Computed values

[DFT (PBEsol)] GeSiO4 in C2221, Al substituting for Ge, 1 in 4: lattice constant a = 7.193 Å, lattice constant b = 7.204 Å, lattice constant c = 7.016 Å, mean distance from the doped site to its 4 nearest neighbours = 1.744 Å, change in volume per atom = 3.513 %
[PBE+D3(BJ)] CoSe in P4/nmm: lattice constant a = 3.581 Å, lattice constant c = 5.272 Å, density = 6.776 g/cm³, mean distance to the nearest neighbour = 2.302 Å, mean spacing of the layers = 5.272 Å; vs lab value: a = 3.716, c = 5.275 Å (3 K, neutron powder diffraction); CoSe (B8, P63/mmc): density 7.647 g/cm³
[r²SCAN+D3(BJ)] HfZrNbS6 in P3m1: lattice constant a = 3.557 Å, lattice constant c = 17.54 Å
[DFT (PBE)] AuGa8Sb in C2: lattice constant a = 6.196 Å, lattice constant b = 10.86 Å, lattice constant c = 6.113 Å
[DFT (PBE)] SnGe5 in C2/m: lattice constant a = 13.86 Å, lattice constant b = 4.188 Å, lattice constant c = 11.82 Å, density = 5.155 g/cm³, mean distance to the nearest neighbour = 2.523 Å, β of the conventional cell = 115.2 °
[DFT (PBEsol)] Ge2Si in C2/m, under +0.5% of biaxial strain in the (001) plane ({311} on the underlying cubic axes): lattice constant a = 13.15 Å, lattice constant b = 3.986 Å, lattice constant c = 5.577 Å
[DFT (PBEsol)] MoS2, W substituting for Mo in a sheet, 1 in 12: lattice constant a = 3.142 Å, height between the outermost atoms = 3.120 Å, mean distance from the doped site to its 6 nearest neighbours = 2.392 Å, change in area per atom = 0.043 %
[DFT (PBE)] TiO2 in P3121, F substituting for O, 1 in 18: lattice constant a = 5.777 Å, lattice constant c = 6.359 Å, mean distance from the doped site to its 2 nearest neighbours = 1.965 Å, change in volume per atom = 1.440 %
[DFT (PBE)] IrO2 in P42/mnm, F(O) center, 1 in 16: lattice constant a = 4.561 Å, lattice constant c = 3.199 Å, mean distance from the doped site to its 3 nearest neighbours = 2.104 Å, change in volume per atom = 1.179 %
[DFT (PBE)] TiRuO4 in Cmmm: lattice constant a = 6.549 Å, lattice constant b = 6.664 Å, lattice constant c = 2.971 Å, density = 5.454 g/cm³, mean distance to the nearest neighbour = 1.973 Å, shortest distance between two atoms = 1.956 Å
[DFT (PBEsol)] Tl2MnGeTe4 in I-42m: lattice constant a = 8.314 Å, lattice constant c = 6.756 Å; vs lab value: a = 8.399, c = 6.963 Å (175 K, diffraction)
[DFT (PBEsol)] YScAl2N4 in R-3m, C(N) center (next to 3 Al and 3 Y), 1 in 16: lattice constant a = 3.124 Å, lattice constant c = 30.06 Å, mean distance from the doped site to its 6 nearest neighbours = 2.235 Å, change in volume per atom = 0.771 %
[DFT (r2SCAN)] Cu2PdSn in P21/m: lattice constant a = 4.799 Å, lattice constant b = 4.450 Å, lattice constant c = 5.535 Å, density = 9.898 g/cm³, mean distance to the nearest neighbour = 2.621 Å, β of the conventional cell = 91.27 °
[DFT (PBEsol)] Ru5Ir in P-6m2, Ag(Ru) center (site 2 of 3), 20% Ag: lattice constant a = 2.707 Å, lattice constant c = 13.23 Å, mean distance from the doped site to its 12 nearest neighbours = 2.784 Å, change in volume per atom = 4.092 %
[DFT (PBEsol)] SnSi11 in P1: lattice constant a = 3.909 Å, lattice constant b = 6.765 Å, lattice constant c = 10.34 Å, density = 2.804 g/cm³, mean distance to the nearest neighbour = 2.364 Å, mean distance from Sn to its 4 nearest neighbours = 2.540 Å
[DFT (PBEsol)] thortveitite (Sc2Si2O7): lattice constant a = 6.486 Å, lattice constant b = 8.502 Å, lattice constant c = 4.703 Å; vs lab value: a = 6.505, b = 8.501, c = 4.68 Å (295 K, powder X-ray diffraction, on the paper's own axes)
[rev-vdW-DF2] GeSb2Te4 in R3m: lattice constant a = 4.275 Å, lattice constant c = 41.36 Å, density = 6.289 g/cm³, mean distance to the nearest neighbour = 2.984 Å, mean spacing of the layers = 13.79 Å; vs lab value: GeSb2Te4 (stable, layered, R-3m): density 6.467 g/cm³ (calculated from lattice parameters)
[DFT (PBE)] double perovskite Ba2YTaO6 in Fm-3m: lattice constant a = 8.516 Å, density = 6.888 g/cm³, mean distance to the nearest neighbour = 2.236 Å, shortest distance between two atoms = 2.013 Å; vs lab value: a = 8.423 Å (powder, X-ray diffraction)
[DFT (PBEsol)] Ag5CuSn2 in Pm, Au(Ag) center (site 2 of 5), under +0.8% of biaxial strain in the (001) plane (on the ordered crystal's own axes), 5% Au: lattice constant a = 5.074 Å, lattice constant b = 4.722 Å, lattice constant c = 5.867 Å, mean distance from the doped site to its 12 nearest neighbours = 2.920 Å, change in volume per atom = -0.047 %
[DFT (PBE)] β-SrSi2: lattice constant a = 4.461 Å, lattice constant c = 13.82 Å, density = 3.471 g/cm³, mean distance to the nearest neighbour = 2.623 Å, shortest distance between two atoms = 2.336 Å; vs lab value: a = 4.438, c = 13.83 Å (α-ThSi2 type), density 3.51 g/cm³ (α-ThSi2 type, high-pressure high-temperature synthesised form, X-ray diffraction)
[DFT (r2SCAN)] Si2GeO6 in C2: lattice constant a = 8.649 Å, lattice constant b = 4.903 Å, lattice constant c = 5.495 Å, density = 3.204 g/cm³, mean distance to the nearest neighbour = 1.631 Å, β of the conventional cell = 90.57 °
[DFT (PBEsol)] Mg2SiGeO6 in Cm: lattice constant a = 12.63 Å, lattice constant b = 2.966 Å, lattice constant c = 5.697 Å
[DFT (PBEsol)] Ba3SiO5 in I4/mcm, Sb(Si) center, 1 in 4: lattice constant a = 7.261 Å, lattice constant c = 11.54 Å, mean distance from the doped site to its 4 nearest neighbours = 1.961 Å, change in volume per atom = 4.018 %
[DFT (PBE)] MnNiCl4 in Cmmm: lattice constant a = 8.240 Å, lattice constant b = 8.340 Å, lattice constant c = 3.622 Å
[DFT (PBEsol)] CsCNS in Pnma, B(C) center, 1 in 8: lattice constant a = 7.931 Å, lattice constant b = 6.242 Å, lattice constant c = 8.274 Å, mean distance from the doped site to its nearest neighbour = 1.316 Å, change in volume per atom = -0.078 %
[DFT (PBEsol)] SrNiO2 in Cmcm: lattice constant a = 3.655 Å, lattice constant b = 16.09 Å, lattice constant c = 3.701 Å, density = 5.444 g/cm³, mean distance to the nearest neighbour = 2.011 Å, shortest distance between two atoms = 1.862 Å; vs lab value: a = 3.581, b = 16.362, c = 3.915 Å (diffraction, on the paper's own axes)
[DFT (r2SCAN)] Nb2CAl in R-3m, Ga(Al) center, 14.3% Ga: lattice constant a = 3.120 Å, lattice constant c = 21.04 Å, mean distance from the doped site to its 12 nearest neighbours = 3.048 Å, change in volume per atom = -0.122 %
[DFT (r2SCAN)] Si4C3Ge in P-43m: lattice constant a = 4.661 Å
[DFT (r2SCAN)] K3TaO8 in I-42m: lattice constant a = 6.812 Å, lattice constant c = 7.767 Å; vs lab value: a = 6.8 Å (powder X-ray diffraction)
[DFT (PBEsol)] Mn2V2O7 in C2/m: lattice constant a = 6.241 Å, lattice constant b = 8.631 Å, lattice constant c = 5.009 Å; vs lab value: a = 6.71, b = 8.726, c = 4.97 Å (on the paper's own axes)
[DFT (r2SCAN)] ordered Pt2Ge0.5Si0.5 in Cmmm, Sb(Ge) center, 1 in 4: lattice constant a = 5.607 Å, lattice constant b = 6.237 Å, lattice constant c = 5.636 Å, mean distance from the doped site to its 8 nearest neighbours = 2.633 Å, change in volume per atom = 2.463 %
[DFT (LDA)] Sc5InN6 in P-3m1: lattice constant a = 3.167 Å, lattice constant c = 15.40 Å